r²SCAN gives a sheet of TiSnS4 a CBM depth below vacuum of 6.4 eV.
GGA-PBE predicts that B<sub>2</sub>S<sub>2</sub>Te (space group I4<sub>1</sub>md, #109) has a volume of 17 A^3/atom.
GGA-PBEsol gives rutile (TiO<sub>2</sub>) (+2.4% equibiaxial strain in (100), other strain components zero) a strain energy of 18.79 meV per atom and an average in-plane stress (σ<sub>xx</sub> + σ<sub>yy</sub>)/2 (tensile > 0) of 12.00 GPa.
GGA-PBEsol predicts that a two-dimensional (2D) nanosheet of Hf<sub>2</sub>SnS<sub>6</sub> (hafnium tin sulfide) has an ionization potential of 6.5 eV.
GGA-PBE gives HfPbO<sub>4</sub> (hafnium lead oxide) (space group Cmmm, #65) (remark: doubtful) a computed minimum direct band gap of 0.694 eV.
r²SCAN predicts that Zn<sub>3</sub>SeTe<sub>2</sub> (space group C222, #21) has a volume of 24 A^3/atom.
MACE-MPA-0 (machine-learned potential) predicts that intermetallic AgCuBi<sub>2</sub> (space group Immm, #71) has a volume of 25 A^3/atom.
When PSbO4 (monoclinic layered, P21/m) is measured, the bulk modulus is 36 GPa (300 K, high-pressure powder XRD). GGA-PBEsol predicts that PSbO4 (space group Cmmm) has a bulk modulus B of 183 GPa.